First-principles data

According to GGA-PBEsol, uranium diantimonide in P4/nmm has a lattice constant a of 4.254 Å and a lattice constant c of 8.510 Å. Measurements on it find a = 4.29, c = 8.76 Å (tetragonal anti-Cu2Sb type, 300 K, powder X-ray diffraction).
According to HSE, a (100) film of NiAl2 (about 8 Å thick ({100} on the underlying tetragonal axes), with Si for the outermost Al) has a computed band gap of 0.00 eV.
At the r2SCAN+rVV10 level, a neutral N vacancy (site 4 of 5) in Zr8C3N5 in Cm (48-atom cell, from the pure elements) shows a defect formation energy of 3.48 eV.
According to LDA, the (001) face of Cr$_{3}$Mn$_{4}$ in I4/mmm (film 9.7 angstroms in thickness) (remark: doubtful: it includes the strain energy of another functional's geometry) has a surface energy of 3.87 J/m2.
At the PBEsol+DMFT level, an isolated sheet of RuTlOCl$_{4}$ shows a largest lasting moment of a d shell in the paramagnet of 0.131 μB and a largest instantaneous moment of a d shell of 1.604 μB.
According to MACE-MPA-0 (machine-learned potential), a neutral P self-interstitial in Ba1 Ga1 O8 P2 in C2/m (36-atom host supercell, chemical potentials taken from the elemental phases) has a defect formation energy of -3.41 eV.
At the r²SCAN level, Fe$_{4}$PtNi in Pmmm (remark: doubtful: it relaxed to a cell whose proportions differ from the given one's by over 8%) shows a bulk modulus of 193 GPa.
According to GGA-PBEsol, La substituting for Sr in SrAg2Si2 in I4/mmm (1 in 5) has a density of states within about 0.4 eV of the Fermi level of 0.304 states/eV per atom.
At the r2SCAN+SOC level, a Zr substitutional on Sr (Zr$_{\mathrm{Sr}}$) (site 1 of 2) in Sr$_{2}$IrZn in R3m (substitution level 1/14) (remark: doubtful: it includes the strain energy of another functional's geometry) shows a substitution energy of 0.35 eV.
According to r²SCAN, the (100) face of HfCu$_{2}$Si$_{2}$ in I4/mmm (film 5.5 angstroms in thickness) has a work function of 4.62 eV.
According to LDA, the (010) face of Ti$_{13}$Ni$_{2}$ in P-1 (film 12.8 angstroms in thickness) (remark: doubtful: it includes the strain energy of another functional's geometry) has a surface energy of 2.40 J/m2.
According to r2SCAN-L, Y$_{6}$AuAg$_{5}$ in P2/m has a density of states within about 0.4 eV of the Fermi level of 0.757 states/eV per atom.
At the GGA-PBEsol level, the (010) face of Pt$_{3}$S$_{2}$Se$_{2}$Te$_{2}$ in Cm (film 3.8 angstroms in thickness) shows an ionization energy of 5.23 eV.
According to r2SCAN+D3(BJ), Y$_{2}$Sc$_{4}$Sn$_{3}$O$_{2}$ in I4/mmm has a volume of 20.8 Å³/atom.
According to MS0, the (100) face of Ba$_{5}$RhAu$_{2}$ in Pbam (film 9.0 angstroms in thickness) (remark: doubtful: it includes the strain energy of another functional's geometry) has a surface energy of 0.25 J/m2.
At the HISS+SOC level, the (110) face of SrPtO$_{3}$ in Cmcm (film 6.1 angstroms in thickness) shows an electron affinity of 3.60 eV.
According to HSE, a (101) film of Sr6Sb3O2 (about 15 Å thick (on the ordered crystal's own axes)) has a density of states within about 0.2 eV of the Fermi level of 0.498 states/eV per atom.
At the HSE12s level, an Au substitutional on Pt (Au$_{\mathrm{Pt}}$) in CoPt$_{3}$ in Pm-3m (substitution level 1/24) shows a density of states within about 0.4 eV of the Fermi level of 0.505 states/eV per atom, a spin polarisation near the Fermi level of -13.53 % and a largest spin moment on one atom of 2.674 μB.
According to N12-SX, the (100) surface of AgCu2PSe4 in I-42m (8.6 Å film) has a computed smallest direct gap of 1.661 eV.
At the r²SCAN level, the (101) surface of Ti4Ru5Al in P4/mmm (8.9 Å film) shows a surface energy of 3.10 J/m2.
At the r²SCAN level, the (010) surface of Cu2ZnGeS2Se2 in Pmn21 (13.2 Å film) shows a computed band gap of 0.92 eV. In experiments on Cu2ZnGeS2Se2 (alloy, I-4), the band gap is 1.69 eV (film, external quantum efficiency edge).
According to rev-vdW-DF2, a sheet of Bi1 Ge1 Sb1 Te4 in C2/m (N = 2 layers) (remark: doubtful: two programs disagree under rev-vdW-DF2) has a cleavage energy of 0.34 J/m2.
At the SCAN+rVV10 level, a Nb substitutional on Sn (Nb$_{\mathrm{Sn}}$) in rock salt stannous selenide in Fm-3m (25% Nb substitution) shows a net spin moment of the cell of 2.969 μB and a largest spin moment on one atom of 2.114 μB.
According to vdW-DF3-opt2, Co$_{4}$AlSi$_{3}$Ge$_{4}$ in I-42m has a density of states within about 0.4 eV of the Fermi level of 0.572 states/eV per atom and an energy of mixing from CoSiGe and CoAlGe in the P4/nmm structure of -2.148 meV/atom.
According to GGA-PBEsol, a neutral O-site vacancy (V$_{\mathrm{O}}$) (site 1 of 2) in Ba$_{3}$Sc$_{2}$Cu$_{2}$O$_{5}$S$_{2}$ in I4/mmm (28-atom simulation cell, with respect to the elemental phases) has a defect formation energy of 6.37 eV.
At the r²SCAN level, TaMoSi in P-62m shows a computed band gap of 0.00 eV.
According to r²SCAN, Hf$_{2}$VC$_{3}$ in I4/mmm has a volume of 11.4 Å³/atom.
According to optB88-vdW, Cr5Ge3C in P63/mcm has a density of states within about 0.4 eV of the Fermi level of 0.962 states/eV per atom, a spin polarisation near the Fermi level of -1.21 % and a largest spin moment on one atom of 0.710 μB.
At the evGW0@r2SCAN level, WSTe in R3m shows a computed band gap of 0.79 eV.
At the PET-OMat-S (machine-learned potential) level, AgGaSTe in I2$_{1}$2$_{1}$2$_{1}$ shows an energy of formation of -0.37 eV/atom.
At the r²SCAN level, Ba2CuO4 in I4/mmm shows a lattice constant a of 4.010 Å, a lattice constant c of 12.91 Å, a density of 6.435 g/cm³, a mean distance to the nearest neighbour of 2.161 Å and a shortest distance between two atoms of 1.897 Å. Measurements on Ba2CuO4 (I4/mmm) find a = 3.85, c = 14.6 Å (film).
At the PET-OMAD-S (machine-learned potential) level, a Zn substitutional on Ag (Zn$_{\mathrm{Ag}}$) (next to 9 Ag and 1 Sc) in ScAg$_{5}$ in P4/mmm (substitution level 1/20) shows a substitution energy of -0.11 eV.